| Formula | Space group | experiment | Theory | Heat of formation [eV/atom] |
|---|---|---|---|---|
| C15 Laves phase CeIr₂ | - | - | PBE+D3 | -0.73 |
| chalcopyrite copper gallium telluride | I-42d, no. 122 | formation enthalpy = -168.2 kJ/mol | HSE06+D3 | -0.34 |
| eulytine (bismuth orthosilicate) | - | - | r2SCAN, corrected for spin-orbit coupling | -2.07 |
| hexagonal GaInO₃ | - | - | HSE06+D3 | -1.87 |
| skutterudite iridium triarsenide | - | - | rVV10 | -0.34 |
| Heusler AlHfNi₂ | - | formation enthalpy = -232.8 kJ/mol (high-temperature direct synthesis calorimetry) | r²SCAN | -0.65 |
| cubic nickel orthosilicate (Ni₂SiO₄) | Fd-3m, no. 227 | formation enthalpy = -328 kcal/mol (spinel, 298 K) | RPBE | -1.36 |
| cubic perovskite calcium titanate | - | CaTiO3 (Pnma): formation enthalpy = -1660.6 kJ/mol (298 K) | r2SCANh | -3.41 |